HCoS2 (Cmcm) was studied in PET-OMat-S (machine-learned potential) (remark: without LO-TO splitting), where its top zone-centre optical mode equals 1119 cm^-1.
orthorhombic CaCl2 (Pnnm) was studied in r2SCAN+D4 (remark: without LO-TO splitting), where its top zone-centre optical mode equals 254 cm^-1.
La2O2Te (I4/mmm) (-1% biaxial strain in the (001) plane) was studied in PBE (remark: without LO-TO splitting), where its top zone-centre optical mode equals 417 cm^-1.
Within EAM (force field), Fe6Co6PtNi (P4mm) (remark: without LO-TO splitting) is found to have a top zone-centre optical mode of 291 cm^-1.
Within PBE+D3(BJ), ordered In0.5Ga0.5Se (P63mc) (-0.5% biaxial strain in the (0001) plane) (remark: without LO-TO splitting) is found to have a top zone-centre optical mode of 272 cm^-1.
Within PBE+D3(BJ), BiTaCl8 (P2) (remark: without LO-TO splitting) is found to have a top zone-centre optical mode of 394 cm^-1.
Within r²SCAN, NbWCN (Pmm2) (-4.5% biaxial strain in the (010) plane) (remark: without LO-TO splitting) is found to have a top zone-centre optical mode of 734 cm^-1.
Within r2SCAN+rVV10, ordered Rb0.5K0.5AlH4 (Cmmm) (remark: without LO-TO splitting) is found to have a top zone-centre optical mode of 1840 cm^-1.
Within PBE, ordered Ga0.625Sc0.375N (P3m1) (on the lattice of Ga5Al3N8) (remark: without LO-TO splitting) is found to have a top zone-centre optical mode of 791 cm^-1.
AgCu2Al (P3m1) was studied in PET-MAD-S 1.6 (machine-learned potential) (remark: without LO-TO splitting), where its top zone-centre optical mode equals 278 cm^-1.
ordered MgS0.5Se0.5 (P-4m2) was studied in PBE (remark: without LO-TO splitting), where its top zone-centre optical mode equals 320 cm^-1.
Within r²SCAN, NbVN2 (Pmm2) (remark: without LO-TO splitting) is found to have a top zone-centre optical mode of 628 cm^-1.
SnMoTe4 (P-6m2) was studied in LDA (remark: without LO-TO splitting), where its top zone-centre optical mode equals 280 cm^-1.
Within MACE-MPA-0+D3(BJ) (machine-learned potential), ZrTiO4 (I-4m2) (-3% biaxial strain in the (001) plane) (remark: without LO-TO splitting) is found to have a top zone-centre optical mode of 684 cm^-1. Experiment gives unstrained ZrTiO4 (alloy, Pbcn) a highest zone-centre phonon of 799 cm⁻¹ (Raman spectroscopy).
Within LDA, NiSi2 (Fm-3m) (+1% uniaxial strain along [111]) (remark: without LO-TO splitting) is found to have a top zone-centre optical mode of 343 cm^-1.
LiSrGaP2 (I-4m2) (-2% uniaxial strain along [110]) was studied in SevenNet-l3i5 (machine-learned potential) (remark: without LO-TO splitting), where its top zone-centre optical mode equals 431 cm^-1.
Within r²SCAN, ordered In0.5Ga0.25Al0.25Sb (P3m1) (remark: without LO-TO splitting) is found to have a top zone-centre optical mode of 311 cm^-1.
rhombohedral GeTe (+2.4% uniaxial strain along [0001]) was studied in SCAN (remark: without LO-TO splitting), where its top zone-centre optical mode equals 137 cm^-1. As measured, unstrained GeTe (R3m) has a highest zone-centre phonon of 123 cm⁻¹ (Raman).
zinc-blende FeN (F-43m) (+1.5% biaxial strain in the (001) plane) was studied in PET-OMat-S (machine-learned potential) (remark: without LO-TO splitting), where its top zone-centre optical mode equals 605 cm^-1.
Within EAM (force field), Pd2AgCu (Fm-3m) (remark: without LO-TO splitting) is found to have a top zone-centre optical mode of 186 cm^-1.
Within PBEsol, ordered Cd0.5Mg0.5Te (P3m1) (-0.8% biaxial strain in the (0001) plane) (remark: without LO-TO splitting) is found to have a top zone-centre optical mode of 249 cm^-1.
ordered Si0.375Ge0.625 (P-43m) (+1% biaxial strain in the (001) plane) was studied in PBE (remark: without LO-TO splitting), where its top zone-centre optical mode equals 388 cm^-1.
Within SevenNet-l3i5 (machine-learned potential), TiCrC2 (R-3m) (remark: without LO-TO splitting) is found to have a top zone-centre optical mode of 641 cm^-1.
Within PBE, LiInF4 (R-3m) (remark: without LO-TO splitting) is found to have a top zone-centre optical mode of 472 cm^-1.
Within PBE, a two-dimensional structure of ZrS2 (-1% biaxial strain in its plane) (remark: without LO-TO splitting) is found to have a top zone-centre optical mode of 340 cm^-1.
Within SevenNet-0 (machine-learned potential), GeSb2SeTe3 (Imm2) (remark: without LO-TO splitting) is found to have a top zone-centre optical mode of 184 cm^-1.
CV2 (P-3m1) (+0.75% biaxial strain in the (0001) plane) was studied in PBEsol (remark: without LO-TO splitting), where its top zone-centre optical mode equals 694 cm^-1.
Ta3Mo3N4 (P4mm) (+1% uniaxial strain along [110], other dimensions held) was studied in PBE (remark: without LO-TO splitting), where its top zone-centre optical mode equals 587 cm^-1.
TaMoS4 (P-6m2) was studied in rev-vdW-DF2 (remark: without LO-TO splitting), where its top zone-centre optical mode equals 446 cm^-1.
Within SevenNet-0 (machine-learned potential), CdGeN2 (P21/c) (remark: without LO-TO splitting) is found to have a top zone-centre optical mode of 691 cm^-1.
β-Si3N4 (P63/m) was studied in PBE (remark: without LO-TO splitting), where its top zone-centre optical mode equals 1028 cm^-1. When Si3N4 (P63/m) is measured, the highest zone-centre phonon is 1047 cm⁻¹ (Raman).
Within MACE-MPA-0 (machine-learned potential), ZrCoGe2Si2 (C2) (remark: without LO-TO splitting) is found to have a top zone-centre optical mode of 331 cm^-1.